Task: estimate the vdW-DF-cx result for monoclinic Ni2Al3In3 in P2/m, monoclinic.
Answer: calculated energy gap 0.00 eV

Q: What does PBEsol give for rhombohedral CsGeCl3 in R3m, rhombohedral?
A: The calculated energy gap is 1.90 eV.

Q: What does AM05 give for orthorhombic HfWO5 in Pmc2_1, orthorhombic?
A: The calculated energy gap is 0.91 eV.

Task: estimate the GW (G₀W₀@PBE) result for tetragonal Ti2Co2SbAs in P-4m2, tetragonal.
Answer: calculated energy gap 1.39 eV

Q: What does r2SCAN+rVV10 give for the rhombohedral GaAlNAs (11-20) surface in R3m, rhombohedral (film thickness 7.1 Å)?
A: The calculated energy gap is 1.06 eV.

Q: What does PBE give for the monoclinic InGaPAs (010) surface in Pm, monoclinic (film thickness 10.2 Å)?
A: The calculated energy gap is 1.04 eV.

Q: What does r2SCAN give for rhombohedral InGaO3 in R3m, rhombohedral?
A: The calculated energy gap is 2.07 eV.
When InGaO3 (β-Ga2O3 type, C2/m) is measured, the band gap is 3.3 eV (approximate).

Task: estimate the r2SCAN result for half-Heusler ScNiSb in F-43m.
Answer: calculated energy gap 0.34 eV
When ScNiSb (F-43m) is measured, the band gap is 0.38 eV (Arrhenius fit of resistivity).